MgZn2O3 (R3), at 5 GPa by HSE06@PBE → theoretical band gap Eg 3.42 eV [experiment: MgZn2O3 (alloy, P63mc): band gap = 3.99 eV (film, optical transmission)]
tetragonal KLaSn2O6 (P4/mmm), P = 10 GPa by GW (G0W0@PBE) → theoretical minimum direct energy gap 3.929 eV
GeS, two-dimensional (2D) nanosheet, same cell size and shape as GeSe by PBEsol → electron affinity (EA) 3.53 eV
tetragonal BVO4 (I-4), P = 4 GPa by r2SCAN → lattice constant a 4.427 angstrom, unit cell dimension c 7.217 angstrom, theoretical density 2.953 g/cm^3, mean distance to the closest neighbouring atom 1.502 angstrom, minimum first-shell distance around V 1.707 angstrom, longest center-to-vertex distance in the V coordination polyhedron 1.707 angstrom